Simulation summary

Calculations on the hafnium vanadium tin oxide HfVSn2O8 (Immm, orthorhombic) with r2SCAN yield a volume per atom of 11.7 A^3/atom.
With PBEsol, we obtain for ReMoAu10 intermetallic (Imm2, orthorhombic) a volume per atom of 16.6 A^3/atom.
Calculations on As3PSe6 (Cm, monoclinic) with HSE06+D3 yield a volume per atom of 24.0 A^3/atom.
With r2SCAN, we obtain for In2TeMoO8 (Cmmm) a volume per atom of 12.3 A^3/atom.
With PET-OMat-S (machine-learned potential), we obtain for the calcium mercury iodide CaHgI2 (R-3m, rhombohedral) a volume per atom of 48.6 A^3/atom.
Calculations on the rubidium magnesium iron hydride Rb2MgFeH6 (P-3m1, trigonal) with r2SCAN yield a volume per atom of 14.9 A^3/atom.
Calculations on Zr2TiIr2In3 (Amm2) with PBEsol yield a volume per atom of 18.9 A^3/atom.
With r2SCAN, we obtain for ZrPd5Zn4 (P4/mmm) a volume per atom of 14.7 A^3/atom.
With PBEsol, we obtain for the cobalt palladium phosphide CoPdP (P4/nmm, tetragonal) a volume per atom of 12.3 A^3/atom.
Experiment gives GeO2 (P42/mnm) a volume of 9.20 Å³/atom (diffraction). Calculations on α-cristobalite GeO2 (P41212) with HSE06 yield a volume per atom of 15.6 A^3/atom.
With r2SCAN, we obtain for Ag5Se (P-62m) a volume per atom of 18.1 A^3/atom.
Calculations on the barium aluminum gallium selenide Ba2AlGa3Se8 (Pm, monoclinic) with PET-MAD-S 1.6 (machine-learned potential) yield a volume per atom of 29.3 A^3/atom.
As measured, Ca3OSi (Pnma) has a volume of 20.98 Å³/atom (diffraction). Calculations on Ca3OSi (Imma, orthorhombic) with PBEsol yield a volume per atom of 20.3 A^3/atom.
Calculations on the beryllium copper tin sulfide BeCu2SnS4 (C2, monoclinic) with PET-MAD-S 1.6 (machine-learned potential) yield a volume per atom of 18.4 A^3/atom.
With r2SCAN, we obtain for the titanium vanadium gallium sulfide Ti2V2GaS8 (Imm2, orthorhombic) a volume per atom of 18.8 A^3/atom.
Measurements on MgCuAs (P4/nmm) find a volume of 16.31 Å³/atom (diffraction). With PBEsol, we obtain for MgCuAs (P63mc) a volume per atom of 16.1 A^3/atom.
With r2SCAN, we obtain for CoRhCu2Al4 intermetallic (Cmm2, orthorhombic) a volume per atom of 12.7 A^3/atom.
Experimentally, GaP (F-43m) has a volume of 20.24 Å³/atom (diffraction). With HSE06, we obtain for wurtzite GaP a volume per atom of 20.3 A^3/atom.
Calculations on TaNb5 intermetallic (F-43m, cubic) with OFR2 yield a volume per atom of 18.3 A^3/atom.
With PBEsol, we obtain for the copper hafnium zirconium telluride Cu4HfZrTe6 (Cm, monoclinic) a volume per atom of 23.9 A^3/atom.
As measured, BaF2 (Fm-3m) has a volume of 19.86 Å³/atom (diffraction). With PET-MAD-S 1.6 (machine-learned potential), we obtain for cubic BaF2 a volume per atom of 19.8 A^3/atom.
Calculations on NaAuC2 (P4/mmm) with SOGGA yield a volume per atom of 17.7 A^3/atom.
Calculations on V2Co3Pt intermetallic (Cmmm, orthorhombic) with optPBE-vdW yield a volume per atom of 12.2 A^3/atom.
With r2SCAN, we obtain for Ge7Ru8Si (R3, rhombohedral) a volume per atom of 14.1 A^3/atom.